formula, symmetry, case, method, remark, result, measured
(0001) plane of low quartz (α-SiO2) with a silanol number of 9.7 OH/nm² (all geminal), -, "ordered monolayer of the silanetriol C10H7F17O3Si (O-H* + R-Si(OH)3 → O-Si(OH)2R* + H2O, R = 1H,1H,2H,2H-perfluorodecyl), 3.25 molecules/nm², 2 per cell", BEEF-vdW on rev-vdW-DF2 geometries, not checked against measurements; the silanes aren't cross-linked, "reaction energy per molecule (from the uncoated surface and the gas, negative if favourable) -0.76 eV", -
pristine β-Si3N4(0001), -, "Cl atom (bonded to Al, and to Si of the surface; one of 2 alike) of intact adsorbed AlCl3, coverage = 0.67/nm2", PBEsol ΔSCF on r2SCAN+rVV10 geometries, "not checked against measurements; the surface is metastable, as it has a lower form; at best metastable, as a reacted form is lower", core-level Cl 2p3/2 binding-energy shift (relative to Cl bonded to Al in gaseous AlCl3) -0.09 eV, -
N on O's site in amorphous In-Zn oxide (In:Zn = 1:3), -, "at an O site originally bonded to Zn at 1.97 Å, Zn at 1.99 Å, Zn at 2.06 Å, In at 2.22 Å", r²SCAN, "a learned potential made the glass; not checked against measurements, and a related check on crystals missed; a single hole may be bound too weakly; one site in one model", effective correlation energy U 0.25 eV, -
free-standing (101) slab of polar orthorhombic (Pca21) Hf0.5Zr0.5O2 with 8 cation layers, -, "polar axis: c, ordering: alternate Hf and Zr planes, cell area: 37 Å², adsorbed per face: 4 H2O/cell, positive-to-negative face transfer: 1 H⁺/cell", r2SCAN+rVV10, not checked against measurements, mean bond length of O bound to 3 cations (at the polarization's negative face) 2.12 Å; mean Bader charge of O bound to 3 cations (at the polarization's negative face) -1.31 e; mean bond length of OH bound to 1 cation (at the polarization's negative face) 2.16 Å; mean Bader charge of OH bound to 1 cation (at the polarization's negative face) -0.68 e; mean bond length of OH bound to 2 cations (at the polarization's negative face) 2.22 Å; mean Bader charge of OH bound to 2 cations (at the polarization's negative face) -0.70 e, -
gaseous Rh(thd)⁻, -, "anion of: (2,2,6,6-tetramethyl-3,5-heptanedionato)rhodium", ωB97M-V//ωB97X-D3(BJ), a ground state's spin is unsure; spin-contaminated, ground-state spin multiplicity 2, -
2H-MoS2, -, substitutional Bi impurity at the Mo site (Bi_Mo), r2SCAN+rVV10, -, "distance from the Bi atom to its nearest neighbour, S (charge -3) 2.66 Å; displacement of the Bi atom from the lattice site (charge -3) 0.04 Å", -
orthorhombic Si2Ti, Cmcm, -, r²SCAN, -, lattice constant a 3.530 Å; lattice constant b 13.537 Å; lattice constant c 3.567 Å, "Si2Ti (Cmcm): a = 3.55, b = 13.49, c = 3.55 Å (film, X-ray diffraction, on the paper's own axes)"
low-density a-InGaZnO4 (ρ = 5.53 g/cm³), -, "O atom (bonded to 2 In and 1 Zn; 3.08 Å from the defect) at an O vacancy holding one H (charge -1; as H on metal; the missing O was bonded to 2 In and 1 Ga; nearest metals In at 1.4 Å, In at 2.1 Å, Ga at 2.7 Å, Ga at 3.2 Å and Zn at 3.2 Å)", HSE06 on r2SCAN geometries, "such values missed their lab check; a learned potential made the glass; it may ionize in a larger cell; metals trap two of the electrons, and in HSE06 such forms are almost never as stable as charge +1", quadrupole coupling C_Q of ¹⁷O 5.16 MHz, -
reaction CH2C* → CH2* + C* on Si-terminated HfSi(210) (axes b < c < a), -, -, optB88-vdW//rev-vdW-DF2, the same calculation in rev-vdW-DF2 missed its lab check, activation barrier from the adsorbed reactant 2.06 eV, -
conversion of adsorbed Al(CH3)2ClF and adsorbed RhF5 into adsorbed Rh(CH3)F5 and adsorbed Al(CH3)ClF on Al/Rh-terminated RhAl(110), -, -, RPBE//rev-vdW-DF2, this method puts whole depositions too far uphill, reaction energy (each species adsorbed separately) 0.64 eV, -
"pseudomorphic Pd on bare θ-TaN(0001), ending in Ta", -, -, r2SCAN+rVV10, -, biaxial misfit strain (positive if stretched) (against its own fcc (111)) 6.5 %, -
gaseous GaH2(NiPr2), -, name: (diisopropylamido)dihydridogallium, PBE0-D3(BJ)//ωB97X-D3(BJ), -, vertical ionization energy 7.77 eV, -
one scandium atom incorporated on the silicon sublattice in the outermost plane of the silicon-terminated (111) face of CoSi2, -, -, rev-vdW-DF2, this method missed its lab check on pure metals; the thin clean slab is slightly more stable with its upper planes slid, "substitution energy (Sc taken from solid Sc, Si returned to solid Si) -0.47 eV; segregation energy (from the like site 6.1 Å deep, negative if this site is favored) -0.74 eV", -
GaN, -, "B–F complex (B_Ga–F_N), charge +2, Cs symmetry, local vibrational mode: the 8th highest of 9, in a phonon gap", r²SCAN, "its lab check passed, but had no case like this", isotope shift of the harmonic wavenumber (¹⁰B in place of ¹¹B at the defect's B) 3.6 cm-1, -
"bare θ-TaN(0001), ending in Ta", -, surface Ta atom (bonded to 6 N; 2.9 Å below the surface's top heavy atom; one of 12 alike), PBEsol ΔSCF on r2SCAN+rVV10 geometries, "its lab check passed, but had no case like this", core-level Ta 4f7/2 binding-energy shift (relative to the substrate's own line) -0.13 eV, -
gas-phase protolysis Pt(CH3)3Cp + HCl → Pt(CH3)2CpCl + CH4, -, -, ωB97M-V//ωB97X-D3(BJ), this method missed its lab check on activation energies, "transition-state enthalpy at 298 K (relative to the separated reactants, singlet path, step 2 of 2) 117.7 kJ/mol", -